Computed values

GaRhRuTi in F-43m by DFT (r2SCAN) → bulk over shear modulus 1.88, longitudinal sound speed 6.39 km/s, transverse sound speed 3.56 km/s, mean sound speed 3.97 km/s, Debye temperature 492 K, minimum lattice thermal conductivity 1.3 W/(m K)
AlF3 (aluminum fluoride) in Cmmm by DFT (r2SCAN) → shear modulus 49.1 GPa, Young's modulus 125 GPa, Poisson ratio 0.27, density 2.81 g/cm³, hydrostatic bulk modulus 78.7 GPa, universal anisotropy index 2.1 [lab value: AlF3 (R-3c): bulk modulus 53.06 GPa (powder, 295 K, diamond-anvil X-ray diffraction); AlF3 (trigonal, R-3c): density 3.1 g/cm³]
VCaNaO4 in Cmcm by DFT (r2SCAN) → energy of formation -2.77 eV per atom
VNCl4 in P-1 by r2SCAN+U+rVV10 → nearest neighbours (N–Cl) 1.59 Å, nearest neighbours (V–N) 1.63 Å, nearest neighbours (V–Cl) 2.21 Å
KZnMnCl5 in C2/c by r2SCAN+U+rVV10 → energy of formation -1.70 eV per atom
RbScS2O8 in P-3m1 by DFT (r2SCAN) → mean Bader charge (Rb) 0.92 e, mean Bader charge (Sc) 2.24 e, mean Bader charge (S) 4.14 e, mean Bader charge (O) -1.43 e
In2ErTlBr6 in R3 by r2SCAN+rVV10 → electron density of states mass 4.0 m_e, effective density of conduction states at 300 K 2e+20 per cm³, distance to the next conduction band 0.43 eV, hole mass 3.1 m_e, hole density of states mass 3.3 m_e, effective density of valence states at 300 K 1.5e+20 per cm³
NaYZnS3O12 in R3c by DFT (r2SCAN) → electron density of states mass 0.55 m_e, effective density of conduction states at 300 K 1e+19 per cm³, distance to the next conduction band 1.06 eV, hole mass 3.6 m_e, hole density of states mass 4.2 m_e, effective density of valence states at 300 K 2.2e+20 per cm³
Zn3Au5Y4 in Pm by DFT (r2SCAN) → volume 20.6 Å³ per atom
Au4CuPd5 in P4/mmm by DFT (r2SCAN) → volume 15.6 Å³ per atom
LaOTeS2 in P4/nmm by DFT (r2SCAN) → unscreened plasma energy of free electrons 5.92 eV, least unscreened plasma energy over polarisations 0.15 eV, lowest plasmon 3.45 eV, width of clear window above plasmon 0.00 eV, plasmonic quality −ε1/ε2 at 633 nm 0.91, sunlight absorbed by an opaque piece 37 %
IrLaCa2O6 in P2_1/c by hybrid DFT (HSE06) → calculated band gap 1.24 eV
Ta2Th2O9 in C222_1 by r2SCAN shifted to the HSE06 gap → refractive index at long wavelengths 2.15, electronic permittivity 4.63, refractive index at 589 nm 2.20, birefringence at long wavelengths 0.040, birefringence at 589 nm 0.042, Abbe number 34
PdNiRbF6 in C2 by r2SCAN+U → volume 17.0 Å³ per atom
LaSnSi in Cmcm by DFT (r2SCAN) → elastic constant (C11) 118 GPa, elastic constant (C12) 54.4 GPa, elastic constant (C13) 44.4 GPa, elastic constant (C22) 86.2 GPa, elastic constant (C23) 36.1 GPa, elastic constant (C33) 124 GPa
PuNiPb2O8 in Cmmm by r2SCAN+U → mean Bader charge (Pb) 2.18 e, mean Bader charge (Ni) 1.40 e, mean Bader charge (Pu) 2.73 e, mean Bader charge (O) -1.06 e
BeHgSe2 in P-4m2 by DFT (r2SCAN) → bulk over shear modulus 2.38, longitudinal sound speed 3.81 km/s, transverse sound speed 1.98 km/s, mean sound speed 2.21 km/s, Debye temperature 233 K, minimum lattice thermal conductivity 0.54 W/(m K)
V2W2Mo5 in P-1 by DFT (r2SCAN) → colour CIELAB (L*) 80, colour CIELAB (a*) 1, colour CIELAB (b*) 1, colour CIELAB (C*) 1
MoWV4 in F-43m by DFT (r2SCAN) → reflectance (450 nm) 59 %, reflectance (550 nm) 64 %, reflectance (633 nm) 62 %, reflectance (650 nm) 61 %
FeSeS in Pmn2_1 by DFT (r2SCAN) → gap slope with pressure 6.4 meV/GPa, calculated gap slope with log volume -0.88 eV, calculated least direct gap slope with log volume -1.99 eV, hydrostatic bulk modulus 138 GPa
VO3 in C2/m by GW (G0W0@r2SCAN) → calculated least direct gap 3.33 eV, quasiparticle weight at valence top 0.73, quasiparticle weight at conduction bottom 0.72
KAg2UCl8 in P-1 by r2SCAN+U → calculated band gap 0.58 eV
In2Zn2Au4Sr3 in P-3m1 by DFT (r2SCAN) → energy of formation -0.58 eV per atom
YbSrH2Cl2 in P4mm by DFT (r2SCAN) → mean Bader basin volume (Sr) 17.4 Å³, mean Bader basin volume (Yb) 16.4 Å³, mean Bader basin volume (H) 10.1 Å³, mean Bader basin volume (Cl) 26.5 Å³